First-principles data

TaV5C6 in C2/m, (010) surface, 13.3 Å film
functional: HSEsol
calculated bandgap: 0.0 eV

tetragonal AuGaSe2 in #84, (101) slab, thickness t = 8.8 Å
functional: HSE06
calculated bandgap: 3.0 eV

monoclinic RbAuSeS2 in #15, (110) slab, thickness t = 10.9 Å
functional: sX-LDA
calculated bandgap: 2.2 eV

trigonal CaBiSbO6 in #149
functional: HSE06
calculated bandgap: 3.4 eV

tetragonal PdCuAsO in #129, (100) slab, thickness t = 7.8 Å
functional: HSE06
calculated bandgap: 0.0 eV

cubic TiIrZn2 in #216, (110) slab, thickness t = 12.9 Å
functional: r²SCAN
calculated bandgap: 0.0 eV

monoclinic CsKI2O6 in #6
functional: PBE0
calculated bandgap: 4.7 eV

BaMgSnAs2 in Cmc21, (100) surface, 9.1 Å film
functional: r²SCAN
calculated bandgap: 0.6 eV

PbSnO3 in C2/m, (100) surface, 12.5 Å film
functional: HSE06
calculated bandgap: 3.2 eV
measured: bulk PbSnO3 (Fd-3m): band gap 2.8 eV (powder, UV-vis diffuse reflectance)

TaNbO5 in Pmc21
functional: PBE0
calculated bandgap: 4.9 eV

tetragonal TiMnRh2 in #123, (110) slab, thickness t = 4.3 Å
functional: HSE06
calculated bandgap: 0.0 eV

LaIrZn in P-6m2, (11-20) surface, 8.6 Å film
functional: LDA
calculated bandgap: 0.0 eV

hexagonal BiTeCl (bismuth tellurium chloride) in #186
functional: HSE06@PBE
calculated bandgap: 1.7 eV
measured: band gap 0.77 eV (an absorption edge that doping may raise slightly, at 5 K, by infrared transmission, on thin flakes)

tetragonal LaBiO2I2 in #99
functional: HSE06+D3
calculated bandgap: 2.4 eV

NaCu4Se2S2 in P3m1
functional: GGA-PBEsol
calculated bandgap: 0.0 eV

trigonal RuNi in #156, (11-20) slab, thickness t = 3.9 Å
functional: HSEsol
calculated bandgap: 0.0 eV